First-principles data

| formula | space group | case | observed | theory | remark | result |
|---|---|---|---|---|---|---|
| Ti5Ge | P-62m | - | - | DFT-r2SCAN | - | theoretical band gap 0.00 eV |
| LiSrAs | P6₃/mmc, No. 194 | - | LiSrAs (Pnma): volume 23.13 Å³/atom (295 K, diffraction) | WC | - | volume 23.3 Å³/atom |
| GaSrSiH | P3m1, No. 156 | (10-10) in-plane biaxial strain of +2.4%, no out-of-plane cell relaxation | - | MS2 | - | mean electron mass 0.27 m_e |
| CoAu4Ni2Cu | P4mm | - | - | PET-OMat-S (machine-learned potential) | - | elastic constant C44 78.97 GPa; Poisson's ratio (Hill average) 0.378; longitudinal speed of sound in a polycrystal 3.751 km/s; transverse speed of sound in a polycrystal 1.659 km/s; elastic Debye temperature 228.6 K |
| CuRuTi₆ | I4/mmm, No. 139 | - | - | DFT-r2SCAN | - | volume 15.7 Å³/atom |
| SrCrO2 | P4/mmm | +2% biaxial strain in the (100) plane, other dimensions held | - | optPBE-vdW | - | net moment 0.00 μB/atom |
| Cu₂Sc₂Ba₃O₅S₂ | I4/mmm, No. 139 | (110) biaxial strain, ε = +0.5% | - | MACE-MPA-0 (machine-learned potential) | - | energy relative to the unstrained cell 0.401 meV/atom; mean in-plane stress, positive in tension 0.761 GPa |
| AlRhRu₂ | P4/mmm, No. 123 | - | - | DFT-r2SCAN | - | volume 13.7 Å³/atom |
| In5N2Sb3 | Cm | - | - | PET-MAD-S 1.6 (machine-learned potential) | - | energy of formation 0.06 eV/atom |
| vanadium monoselenide (VSe) | P6₃/mmc, No. 194 | (0001) in-plane biaxial strain of +2%, no out-of-plane cell relaxation | - | DFT-PBEsol | not the ground state | density of states within about 0.2 eV of the Fermi level 0.845 states/eV per atom; mean Fermi velocity 2.235 10⁵ m/s; spin polarisation near the Fermi level 53.30 %; largest spin moment on one atom 1.951 μB; energy relative to the unstrained cell 6.575 meV/atom; mean in-plane stress, positive in tension 3.433 GPa |
| Zn₄FeHf₅ | P4/mmm, No. 123 | - | - | DFT (LDA) | - | net moment 0.04 μB/atom |
| W₅Nb₄ | C2/m, No. 12 | - | - | DFT-r2SCAN | - | density of states within about 0.2 eV of the Fermi level 0.527 states/eV per atom |